DFT-PBE gives a hexagonal InN(11-20) slab (3.6 Å film) an ionization potential (IP) of 5.45 eV.
DFT-PBEsol predicts that a sheet of WSSe (remark: doubtful) has an ionization potential (IP) of 5.79 eV.
DFT (LDA) predicts that a cubic K3Sb(110) slab (11.6 Å film) has an ionization potential (IP) of 2.89 eV. In experiments on K3Sb (phase not stated), the ionisation energy is 2.6 eV (film, photoelectric threshold energy, photoemission threshold).
DFT-PBEsol gives the (100) surface of HfO2 [Pca21] (10.4 Å film) an ionization potential (IP) of 7.18 eV.
DFT-HSE06 gives a Hg3S2Te(11-20) slab [P3m1, no. 156] (6.6 Å film) an ionization potential (IP) of 5.81 eV.
DFT-PBE gives a (11-20) film of GeTe (about 13 Å thick, with Cd for the outermost Ge) an ionization potential (IP) of 4.68 eV.
DFT (LDA) predicts that an Al5InP3As3(010) slab [Cm, no. 8] (17.9 Å film) has an ionization potential (IP) of 5.37 eV.
HSE06@PBE gives the (11-20) face of Li2BiNbO6 (lithium bismuth niobium oxide) [R-3, no. 148] (5.1 Å film) an ionization potential (IP) of 7.95 eV.
DFT-PBE gives a cristobalite SiO2(100) slab [P41212, no. 92] (7.6 Å film) an ionization potential (IP) of 7.76 eV. Experiment gives SiO2 (amorphous) an ionisation energy of 9.4 eV.
DFT-HSE06 predicts that a KSn2AsBr2(11-20) slab [P-6m2, no. 187] (4.2 Å film) has an ionization potential (IP) of 4.82 eV.
PBE+D3(BJ) gives an ordered Al0.75Ga0.25P(010) slab [Cm, no. 8] (7.7 Å film) an ionization potential (IP) of 5.70 eV.
DFT-PBEsol predicts that a rhombohedral AlF3(10-10) slab (4.3 Å film) has an ionization potential (IP) of 9.95 eV.
PBE0@PBE gives a sheet of 3R-MoTe2 [R3m, no. 160] (1 layer) an ionization potential (IP) of 5.37 eV. Experimentally, MoTe2 (P63/mmc) has an ionisation energy of 4.9 eV ((0001) face, photoemission).
DFT-PBEsol gives the (100) surface of rutile SnO2 [P42/mnm] (4.8 Å film) an ionization potential (IP) of 8.07 eV. Measurements on SnO2 (rutile, P42/mnm) find an ionisation energy of 8.5 eV.
DFT-PBEsol gives a zinc-blende GaAs(110) slab [F-43m, no. 216] (14.1 Å film) an ionization potential (IP) of 4.93 eV. Experiment gives it an ionisation energy of 5.48 eV (single crystal, (110) face, 1x1 surface).
DFT-PBEsol predicts that the (111) face of diamond (C) (18.5 Å film, hydrogen-capped) has an ionization potential (IP) of 3.43 eV.
DFT-PBEsol gives a polar orthorhombic ZrO2(100) slab (10.6 Å film) an ionization potential (IP) of 7.12 eV.
DFT-r2SCAN predicts that a rock-salt NaCl(110) slab (10.0 Å film) has an ionization potential (IP) of 6.54 eV. Experiment gives NaCl (Fm-3m) an ionisation energy of 9 eV.
DFT (LDA) predicts that the (010) surface of RbAgHfTe3 [P21/m] (4.2 Å film) has an ionization potential (IP) of 5.32 eV.
PBE+D3(BJ) predicts that a half-Heusler LiZnN(110) slab (5.2 Å film) has an ionization potential (IP) of 4.04 eV.
DFT-PBE predicts that the (11-20) surface of CuInSSe [R3m] (6.0 Å film) has an ionization potential (IP) of 4.93 eV.
DFT-PBE predicts that a theta-Al2O3(100) slab [C2/m, no. 12] (11.6 Å film) has an ionization potential (IP) of 6.93 eV.
DFT-PBE gives an ordered Zr0.5Ti0.5O2(100) slab [Pmn21, no. 31] (5.8 Å film) an ionization potential (IP) of 7.51 eV.
PBE+D3(BJ) predicts that the (010) face of InGaAlSb3 (indium gallium aluminum antimonide) [Imm2, no. 44] (8.9 Å film) has an ionization potential (IP) of 4.61 eV.
DFT-PBE predicts that the (11-20) face of SrCd2Sb2 (strontium cadmium antimonide) [P-3m1, no. 164] (9.6 Å film) has an ionization potential (IP) of 3.99 eV.
DFT-HSE06 gives a sheet of GeBi2Te4 [R-3m, no. 166] (2 layers) an ionization potential (IP) of 5.17 eV.
revPBE gives the (100) surface of InAl2As3 [I-4m2] (6.1 Å film) an ionization potential (IP) of 4.91 eV.
DFT-PBEsol gives the (11-20) face of Cu2InScO4 (copper indium scandium oxide) [P-3m1, no. 164] (8.1 Å film) an ionization potential (IP) of 4.38 eV.
DFT-PBE predicts that an In2NAs(11-20) slab [P3m1, no. 156] (7.9 Å film) has an ionization potential (IP) of 4.93 eV.
r²SCAN+rVV10 predicts that a sheet of ScGeSbTe4 [R3m] (1 layer) (remark: doubtful) has an ionization potential (IP) of 5.03 eV.
HSE06@PBE gives a 3C-SiC(110) slab [F-43m, no. 216] (10.9 Å film, hydrogen-capped) an ionization potential (IP) of 5.67 eV.
DFT-PBEsol gives a hexagonal GeO2(0001) slab (9.5 Å film) an ionization potential (IP) of 8.25 eV.